| compound | symmetry | case | method | remark | result | expt. |
|---|---|---|---|---|---|---|
| scheelite-type PbMoO4 | - | (0 0 1) surface plane, 15.4 Å film | PET-OMAD-S (machine-learned potential) | - | surface energy γ 0.27 J m⁻² | - |
| rhombohedral Bi2Se3 | - | 2D slab, 3 layers | PBE+D3(BJ) | - | cleaving energy 0.41 J m⁻² | - |
| rock-salt HfC | Fm-3m | (110) surface, 14.5 Å film | PET-MAD-S 1.6 (machine-learned potential) | - | surface energy γ 3.76 J m⁻² | HfC (phase not stated): mean surface energy 2.13 J/m² (1723 K, multiphase equilibrium) |
| Al3InGaAs5 | Pm | - | DFT-PBE | doubtful: it includes the strain energy of another functional's geometry | mixing energy relative to In4GaAs5 and Al4GaAs5 in the R3m structure 7.856 meV atom⁻¹ | - |
| Heusler LuAu2In | - | aluminum incorporated on the indium sublattice, 1 in 8 | DFT-r2SCAN | - | substitution energy -0.17 eV | - |
| PdNiGe2 | Pmn21 | (100) surface, 5.3 Å film | DFT-PBEsol | - | DOS near E_F (about ±0.2 eV) 0.439 states/eV per atom | - |
| Rb2Sn2O3 | R-3m | neutral rubidium vacancy defect (site 2 of 2), 28-atom cell | DFT-PBE | doubtful: the moment doesn't fit the electron count, so bands are partly filled on this k-mesh | net spin magnetic moment per cell 0.720 Bohr magnetons; largest on-site spin moment 0.027 Bohr magnetons | - |
| ordered Si2.5Ge0.5N4 | Cc | boron incorporated on the silicon sublattice (site 2 of 5), 1 in 10 | DFT-r2SCAN | - | calculated largest energy gap near the Fermi level 4.615 eV; calculated energy of the lowest unoccupied state relative to the highest occupied state 0.028 eV | - |
| TiSnSe4 | Pmn2_1 | - | MACE-MPA-0 (machine-learned potential) | doubtful: it includes the strain energy of another functional's geometry | formation energy from the elements -0.68 eV per atom | - |
| Al3N2P | P3m1 | - | revPBE | - | DOS near E_F (about ±0.4 eV) 0.110 states/eV per atom | - |
| FeB-type HfSi | - | (1 0 0) surface plane, 3.5 Å film | rVV10 | - | DOS near E_F (about ±0.2 eV) 0.887 states/eV per atom | - |
| CoNi2 | P-3m1 | (0001) surface plane, 6.0 Å film | DFT-r2SCAN | - | DOS near E_F (about ±0.2 eV) 0.876 states/eV per atom; spin polarisation near the Fermi level -67.70 %; largest on-site spin moment 1.903 Bohr magnetons | - |
| alpha-CsPbCl3 | - | - | DFT-PBE | - | formation energy from the elements -1.57 eV per atom | - |
| NaHg2 | - | thin (10-10)-oriented layer, about 14 Å thick | DFT-r2SCAN | - | workfunction 3.84 eV | - |
| GaPO4 | I-4 | (1 0 0) surface plane, 4.9 Å film | PW91 | - | calculated direct band gap 3.094 eV | bulk GaPO4 (P3121): band gap 7.1 eV |
| LaYTa2O8 | P1 | - | DFT-PBE | - | atomic volume 12.6 A^3/atom | - |
| Ni3In2Bi2 | C2/m | (0 0 1) surface plane, 5.1 Å film | vdW-DF-C09 | - | DOS near E_F (about ±0.2 eV) 0.618 states/eV per atom | - |
| rock-salt ZrN | Fm-3m | - | DFT-PBEsol | - | DOS near E_F (about ±0.2 eV) 0.329 states/eV per atom; Fermi velocity averaged over the Fermi surface 10.38 10⁵ m/s | - |
| Pt2SiGe | Pmc21 | - | PET-OMAD-S (machine-learned potential) | - | atomic volume 15.5 A^3/atom | - |
| W2MoSi6 | C222 | gallium incorporated on the silicon sublattice (next to 3 Mo, 5 Si and 2 W), 1 in 24 | DFT-PBEsol | - | calculated energy of the lowest unoccupied state relative to the highest occupied state 0.000 eV | - |
| columbite TiO2 | - | (1 0 0) surface plane, 4.6 Å film | HSE03 | - | calculated direct band gap 4.352 eV | bulk TiO2 (anatase, I41/amd): smallest direct gap 3.5 eV |
| CaGeN2 | I-42d | boron incorporated on the germanium sublattice, 1 in 8 | DFT-PBEsol | - | a 5.326 angstrom; c-axis length 7.150 angstrom; average bond length at the dopant site (4 nearest neighbors) 1.612 angstrom; change in average atomic volume -2.547 % | - |
| LiTi2O4 | Imm2 | - | DFT-PBE | - | DOS near E_F (about ±0.4 eV) 0.227 states/eV per atom | - |
| cubic AlN | F-43m | (1 1 0) surface plane, 9.3 Å film | DFT-r2SCAN | - | E_vac − E_CBM 2.69 eV | AlN (phase not stated): electron affinity 1.9 eV (clean surface, approximate) |
| SnPb3Se4 | Pm-3m | neutral Sn-on-Se antisite (next to 4 Pb and 2 Sn), 32-atom cell, from the pure elements | DFT-r2SCAN | - | ΔE_f 2.55 eV | - |
| GeSiN2O | Cc | - | HSE06@PBE | - | calculated direct band gap 5.434 eV | - |
| wurtzite InN | P63mc | (10-10) surface, 6.1 Å film | HSEsol | - | ionization potential 5.83 eV | - |
| GdPd2P2 | I4/mmm | lithium incorporated on the palladium sublattice, 1 in 10 | DFT-PBE | - | a 4.083 angstrom; c-axis length 10.06 angstrom; average bond length at the dopant site (4 nearest neighbors) 2.463 angstrom; change in average atomic volume -0.717 % | - |
| ordered Hf0.6Zr0.4N | C2/m | neutral nitrogen self-interstitial, 30-atom cell, from the pure elements | revPBE | doubtful: it includes the strain energy of another functional's geometry | ΔE_f 3.44 eV | - |
| Pt3Cu | Pmmm | (1 1 0) surface plane, 9.0 Å film | WC | doubtful: it includes the strain energy of another functional's geometry | surface energy γ 1.97 J m⁻² | - |
| MoReS4 | Pmma | 2D slab, 2 layers | PBE+D3(BJ) | - | workfunction 4.43 eV | - |
| Sb2Te3 | R-3m | 2D slab, 1 layer | DFT-r2SCAN | - | E_vac − E_CBM 4.10 eV | - |